Simulation summary

formula  symmetry  system  method  remark  result  experimental value
tetragonal Ge3SSe2  I4/mmm  -  DFT-PBE  -  lowest optical phonon at the zone centre (negative if imaginary) -121.5 cm⁻¹  -
ScGaN2  R-3m  +0.5% biaxial strain in the (0001) plane  PET-MAD-S 1.6 (machine-learned potential)  -  energy relative to the unstrained cell 0.861 meV/atom; mean in-plane stress, positive in tension 2.645 GPa  -
orthorhombic ZnHgSSe  Pmm2  keeping the CdZnSSe lattice  PBE0@PBE  -  calculated band gap 1.63 eV  -
monoclinic nickel hexathiohypodiphosphate  C2/m  +3% strain applied along the [100] axis  DFT (LDA)  not the ground state  calculated band gap 0.00 eV  unstrained NiPS3 (monoclinic layered, C2/m): band gap = 1.8 eV (single crystal, spectroscopic ellipsometry)
Zn2PbSn  Pm  -2% biaxial strain in the (001) plane  MACE-MPA-0 (machine-learned potential)  doubtful  energy relative to the unstrained cell 2.531 meV/atom; mean in-plane stress, positive in tension -0.916 GPa  -
tetragonal MgNaAs  P4/nmm  +1.2% equibiaxial strain in (001)  SevenNet-0+D3(BJ) (machine-learned potential)  -  energy relative to the unstrained cell 1.165 meV/atom; mean in-plane stress, positive in tension 0.699 GPa  -
PbCdSe2  P3m1  -  DFT-PBEsol  -  hole mass (harmonic mean over directions) 0.605 m_e  -
ScAgS2  R3m  -  PET-OMAD-S (machine-learned potential)  -  volume 20.0 Å³/atom  -
Tl2VCS  P-6m2  -  DFT-PBE  -  net magnetic moment 0.19 μB/atom  -
tetragonal SiPb  I-4m2  -  DFT-PBE  -  volume 24.5 Å³/atom  -
TiMo2NbSi4  Pmm2  -  PET-MAD-S 1.6 (machine-learned potential)  -  volume 14.9 Å³/atom  -
Ga2AlN3  Immm  -  HSE06@PBE  -  calculated smallest direct gap 2.623 eV  Ga2AlN3 (alloy, P63mc): band gap = 4.09 eV (film, photoluminescence peak)